At the DFT (PBEsol) level, In5GaP6 in P3m1 (+0.75% uniaxial strain along [0001]) shows a hole mass (harmonic mean over directions) of 0.122 m_e, an energy relative to the unstrained cell of 0.480 meV/atom and a uniaxial stress, positive in tension of 0.855 GPa.

According to PET-OMat-S (machine-learned potential), β-MoGe2 (+0.5% biaxial strain in the (001) plane) has a lowest optical phonon at the zone centre (negative if imaginary) of 168.5 cm⁻¹.

At the HSEsol level, Mg2GeSiO6 in Cc (+4.5% shear strain between [100] and [010]) shows a computed band gap of 5.38 eV.

At the DFT (PBE) level, Cd2ZnTe3 in P-3m1 shows a formation energy of -0.23 eV per atom.

At the DFT-LDA level, BaSnP2O8 in C2/m (+2.4% uniaxial strain along [001], other dimensions held) (remark: doubtful) shows a hole mass (harmonic mean over directions) of 2.304 m_e.

At the MACE-MPA-0 (machine-learned potential) level, LaBiAl2O6 in P-3m1 (remark: without LO-TO splitting) shows a highest zone-center phonon of 810 cm⁻¹.

Experiment gives InSe (γ (3R), R3m) a highest zone-centre phonon of 225 cm⁻¹ (single crystal, A1 nonpolar mode, Raman scattering). At the PET-MAD-S 1.6+D3(BJ) (machine-learned potential) level, monoclinic InSe (remark: doubtful: it relaxed to a cell whose proportions differ from the given one's by over 8%; without LO-TO splitting) shows a highest zone-center phonon of 228 cm⁻¹.

As measured, Si3N4 (amorphous) has an electron mass of 0.5 m_e (film, approximate value). According to DFT (PBE), β-Si3N4 in P63/m (-1% uniaxial strain along [1-100]) has an electron effective mass of 0.50 electron masses.

According to EAM (force field), D022 TaAl3 in I4/mmm (remark: without LO-TO splitting) has a highest zone-center phonon of 277 cm⁻¹.

According to DFT (PBEsol), BaSrSnTiO6 in Pmmm (+1.5% uniaxial strain along [001]) has an energy relative to the unstrained cell of 2.213 meV/atom and a uniaxial stress, positive in tension of 3.820 GPa.

According to DFT (PBE), AuTlO2 in P63/mmc (remark: doubtful) has a formation energy of -0.43 eV per atom.

At the DFT (PBEsol) level, SrHgBr3 in R3c shows a formation energy of -1.41 eV per atom.

According to DFT-LDA, In3GaN4 in Pm (-1.5% biaxial strain in the (001) plane) has a volume of 13.7 Å³ per atom.

In experiments on NaH (Fm-3m), the highest zone-centre phonon is 500.3 cm⁻¹ (powder, zone-centre TO phonon). According to DFT (PBE), NaH in Fm-3m (remark: without LO-TO splitting) has a highest zone-center phonon of 491 cm⁻¹.

At the DFT (r2SCAN) level, KBaVO3 in Cmce shows a largest spin moment on one atom of 1.690 μB.

Experimentally, unstrained SrTiO3 (cubic perovskite, Pm-3m) has a highest zone-centre phonon of 546 cm⁻¹ (earlier experimental reports). At the DFT (PBE) level, SrTiO3 in Amm2 (on the lattice of BaTiO3) (remark: without LO-TO splitting) shows a highest zone-center phonon of 566 cm⁻¹.

According to MACE-MPA-0 (machine-learned potential), Ga3Al2P3Bi2 in R3m has a lowest optical phonon at the zone centre (negative if imaginary) of 30.26 cm⁻¹.

According to DFT (PBE), C2Si5 in Imma (remark: doubtful) has an electron effective mass of 0.33 electron masses.

As measured, BaZrO3 (Pm-3m) has a shear modulus of 103 GPa (cubic perovskite) and a Young's modulus of 240.5 GPa (polycrystal, 96% dense, 298 K). At the rigid-ion Morse (force field) level, cubic perovskite BaZrO3 (started as Amm2) shows a shear modulus (Hill average) of 104.3 GPa, a Young's modulus (Hill average) of 262.3 GPa, an elastic constant C11 of 375.9 GPa, an elastic constant C12 of 82.81 GPa, an elastic constant C44 of 82.80 GPa and an energy relative to the Pm-3m structure of 0.00 meV/atom.

At the r2SCAN+rVV10 level, BiSbS2 in P3m1 (remark: doubtful: it includes the strain energy of another functional's geometry) shows a formation energy of -0.27 eV per atom.

According to DFT (r2SCAN), a two-dimensional structure of PdSe2 has an electron effective mass of 0.71 electron masses.

According to SevenNet-l3i5+D3(BJ) (machine-learned potential), ordered KCl0.5Br0.5 in R-3m (-1.5% uniaxial strain along [11-20]) has an energy relative to the unstrained cell of 0.408 meV/atom and a uniaxial stress, positive in tension of -0.262 GPa.

At the PBE+D3(BJ) level, CuScF2Br2 in P4mm shows a volume of 18.5 Å³ per atom.

Measurements on FePd (CuAu type, P4/mmm) find an ordered moment of 2.9 μB (for Fe, ordered state). According to DFT (PBEsol), FePd in R-3m has a density of states within about 0.2 eV of the Fermi level of 0.935 states/eV per atom, a mean Fermi velocity of 3.674 10⁵ m/s, a spin polarisation near the Fermi level of -68.84 % and a largest spin moment on one atom of 2.995 μB.

According to WC, TiCrC2 in R-3m (-2.4% uniaxial strain along [0001]) has a density of states within about 0.2 eV of the Fermi level of 0.534 states/eV per atom and a mean Fermi velocity of 2.795 10⁵ m/s.

According to SevenNet-0 (machine-learned potential), Ga2AlAsSb2 in Imm2 (+4.5% shear strain between [001] and [100]) has an energy relative to the unstrained cell of 3.768 meV/atom and a shear stress of 0.968 GPa.

According to rigid-ion Morse (force field), ilmenite-type MgSnO3 in R-3 has an elastic constant C44 of 53.96 GPa.

According to MACE-MPA-0 (machine-learned potential), Ba2CaNb3O9 in Cmmm (remark: without LO-TO splitting) has a highest zone-center phonon of 573 cm⁻¹.

According to HSE06@PBE, Mg4NAsCl2 in I-4m2 has a computed band gap of 2.17 eV.

According to DFT (PBE), Hf4W3 in Imm2 (on the lattice of Hf4Nb3) has a computed band gap of 0.00 eV.

According to DFT (r2SCAN), Li6CTe in P-6m2 has a density of 2.459 g/cm³, a mean distance to the nearest neighbour of 2.232 Å and a lattice constant a of 4.275 Å.

According to DFT (PBEsol), Ni4AgCuIn2 in Pm has a density of 9.792 g/cm³, a mean distance to the nearest neighbour of 2.557 Å, a lattice constant a of 5.324 Å, a lattice constant b of 4.303 Å, a lattice constant c of 5.383 Å and a β of the conventional cell of 119.0 °.